Simulation summary

formula; space group; system; theory; calculated Eg [eV]; experiment
Fe₈Sn; I4/mmm, no. 139; (1 0 1)-oriented surface, film thickness 12.9 Å; hybrid DFT (HSE06); 0.00; -
Ti₅Nb; P2/m, no. 10; -; DFT (r2SCAN); 0.00; -
NaCdPS₄; I4̄, no. 82; (1 0 0)-oriented surface, film thickness 9.6 Å; hybrid DFT (HSE06); 3.67; -
Mg₄AsSe₂I; I4̄, no. 82; -; rVV10; 1.71; -
BaCu2Se2; Pnma; (001) surface, 5.3 Å film; DFT (PBEsol); 0.50; bulk BaCu2Se2 (Pnma): band gap 1.8 eV (powder, 295 K, diffuse reflectance)
Ag₃Cu; -; film with its surfaces parallel to the (110) planes, around 8 Å thick, {100} surface in the parent cubic setting, substitutional Cd on the outermost Ag sites; DFT (PBEsol); 0.00; -
CoSbTe; P2₁/c, no. 14; -; OFR2; 0.00; -
Sc₂Ge; P4/nmm, no. 129; (0 0 1)-oriented surface, film thickness 7.4 Å; DFT (PBEsol); 0.00; -
In₃Ag₅; Amm2, no. 38; -; vdW-DF2; 0.00; -
A15 W₃Si; Pm3̄n, no. 223; -; DFT (PBEsol); 0.00; band gap 0 eV (A15, a metal, no gap)
ScTa₂Ru; Immm, no. 71; -; DFT-LDA; 0.00; -
Pd7SnGe2; I4/mmm; (100) surface, 8.0 Å film; r2SCAN+SOC; 0.00; -
TaCo2Ni; I-4m2; -; hybrid DFT (HSE06); 0.00; -
InAu2Sb; R-3m; (11-20) surface, 10.4 Å film; HISS; 0.00; -
KTbS₂; R3̄m, no. 166; (112̄0)-oriented surface, film thickness 4.0 Å; HISS; 4.20; -
Sr5CaZn6; Cmmm; -; hybrid DFT (HSE06); 0.00; -
FeNb₂S₆; C2/m, no. 12; two-dimensional crystal, thickness 1 layer; SOGGA; 0.00; -
TaRh2Zn; I4/mmm; (100) surface, 6.1 Å film; hybrid DFT (HSE06); 0.00; -
Hf₃S₂SeTe₃; R3, no. 146; two-dimensional crystal, thickness 1 layer; HSE06+D3(BJ); 0.49; -
WMoS2Se2; C2/m; sheet, 3 layers; HSE06+D3; 1.66; WMoS2Se2 (alloy, P63/mmc): optical gap 1.74 eV (nanostructure, UV-Vis absorbance)
HfZr₂C₃; P3̄m1, no. 164; -; DFT-LDA; 0.00; -
SnMoSe₃Te; Pm, no. 6; -; DFT (r2SCAN); 0.00; -
TaRh2; I41/amd; (001) surface, 12.0 Å film; hybrid DFT (HSE06); 0.00; -
Ti₃CoS₆; R3̄, no. 148; (112̄0)-oriented surface, film thickness 11.5 Å; MVS; 0.00; bulk Co0.3333TiS2 (alloy): band gap 0 eV (a metal, no gap)